Simulation summary

According to PW91, CdMnTe2 in Cm (+1.5% uniaxial strain along [010], other dimensions held) has a calculated band gap of 1.09 eV. Experiment gives unstrained CdMnTe2 (alloy, F-43m) a band gap of 2.1 eV (293 K, optical absorption edge).
According to TPSS, hexagonal MoRu in P6̄m2 (under biaxial strain of +0.8% in the (0001) plane) has a calculated band gap of 0.00 eV. Measurements on unstrained Mo0.5Ru0.5 (alloy) find a band gap of 0 eV (a metal, no gap).
At the HSE06@PBE level, trigonal ordered In₀.₂₅Ga₀.₇₅Se in P3m1 shows a calculated band gap of 1.37 eV.
According to AM05, trigonal Al₆CoRu₃ in P3m1 has a calculated band gap of 0.00 eV.
At the r²SCAN level, orthorhombic C₂Mo₃N₂Nb in Pmm2 shows a calculated band gap of 0.00 eV.
According to GGA-PBE, hexagonal CuLuSn in P6₃mc has a calculated band gap of 0.00 eV.
According to HSE06@PBE, elemental silicon has a calculated band gap of 1.17 eV. Experiment gives Si (Fd-3m) a band gap of 1.12 eV (diamond cubic, 300 K, absorptance spectroscopy with Tauc analysis).
At the GLLB-SC level, orthorhombic hafnium(IV) oxide in Pca2₁ shows a calculated band gap of 7.43 eV. In experiments on HfO2 (monoclinic, P21/c), the band gap is 6.0 eV (approximate).
According to HSE06@PBE, 6H-SiC in P63mc (+2.4% biaxial strain in the (11-20) plane, other dimensions held) has a calculated band gap of 2.77 eV. Experimentally, unstrained SiC (6H, P63mc) has a band gap of 3.02 eV.
According to PBE+D3, trigonal elemental selenium in P3₁21 (under biaxial strain of -2.4% in the (0001) plane, other dimensions fixed) has a calculated band gap of 0.42 eV. Measurements on unstrained Se (hexagonal, P3121) find a band gap of 1.74 eV (300 K, direct).
At the vdW-DF-cx level, orthorhombic ordered Sc₀.₅Ga₀.₅N in Imma (remark: doubtful: the gap is so narrow that the bands may be crossed or inverted) shows a calculated band gap of 0.04 eV.
At the LDA level, trigonal ordered W₀.₅Mo₀.₅S₁.₅Te₀.₅ in P3m1 (under biaxial strain of +3% in the (0001) plane) shows a calculated band gap of 0.00 eV.
According to HSE06@PBE, cubic Rb₄S₄Se in P4̄3m (shear strain of +3% between the [110] and [001] directions) has a calculated band gap of 1.87 eV.
According to r²SCANh, trigonal Al₂N₃Y in P3m1 has a calculated band gap of 3.33 eV.
According to GW (G₀W₀@PBE), In2GaAlN4 in Pm (+2% uniaxial strain along [010]) has a calculated band gap of 1.31 eV.
According to GGA-PBEsol, hexagonal As₃InY₂ in P6̄m2 has a calculated band gap of 0.00 eV.
At the HSE level, half-Heusler BiNiY in F4̄3m shows a calculated band gap of 0.32 eV.
At the GGA-PBEsol level, cubic AlO₃Sb in Pm3̄m shows a calculated band gap of 1.08 eV.
According to LDA, orthorhombic BInN₂ in Pmm2 has a calculated band gap of 0.21 eV.
According to r²SCANh, tetragonal beryllium selenate in I4̄ (same cell size and shape as BeSO₄) has a calculated band gap of 6.22 eV.
At the r²SCAN level, NaLaHf2O6 in Fm-3m (at 12 GPa) shows a calculated band gap of 3.51 eV.
According to B3LYP, cubic SrTiO3 in Pm-3m has a calculated band gap of 3.49 eV. Measurements on SrTiO3 (Pm-3m) find a band gap of 3.25 eV (perovskite, ellipsometry).
According to GGA-PBE, orthorhombic Ge₃O₈Ti in Immm has a calculated band gap of 1.59 eV.
According to HSE06@PBE, MgZn2O3 in Cmc21 has a calculated band gap of 3.09 eV. In the lab, MgZn2O3 (alloy, P63mc) shows a band gap of 3.99 eV (film, optical transmission).
According to GGA-PBEsol, K6CTe in P-6m2 (on the lattice of K6CSe) has a calculated band gap of 0.00 eV.
According to HSE06@PBE, marcasite-type ruthenium diarsenide (+0.5% strain applied along the [010] axis) (remark: doubtful: the k-points may have missed a band edge, or a crossing of bands) has a calculated band gap of 0.98 eV. Measurements on unstrained RuAs2 (Pnnm) find an optical gap of 0.8 eV (300 K, direct, approximate).
According to HSE06+D3(BJ), SiO2 in P6422 (-2.4% biaxial strain in the (0001) plane) has a calculated band gap of 7.49 eV. Experimentally, unstrained SiO2 (phase not stated) has a band gap of 9.0 eV (indirect).
According to HSEsol, rhombohedral ordered Ga₀.₈In₀.₂N in R3̄m (under biaxial strain of -1% in the (0001) plane) has a calculated band gap of 1.77 eV. Experimentally, Ga0.8In0.2N (alloy, P63mc) has a band gap of 2.58 eV (film, 51 nm, band-edge photoluminescence peak).
According to PBE0@PBE, LuAlO3 in C2/m has a calculated band gap of 6.78 eV.
According to LDA, orthorhombic ordered AlP₀.₅As₀.₂₅Sb₀.₂₅ in Pmm2 (+3% strain applied along the [001] axis) has a calculated band gap of 0.28 eV.
According to GGA-PBE, rhombohedral ordered Sn₀.₅Ge₀.₅Se in R3̄m (under biaxial strain of +0.5% in the (0001) plane) has a calculated band gap of 0.00 eV.
According to r²SCAN, Ti3Ta3Ru4Cu2 in P-3m1 (+2.4% biaxial strain in the (0001) plane) has a calculated band gap of 0.00 eV.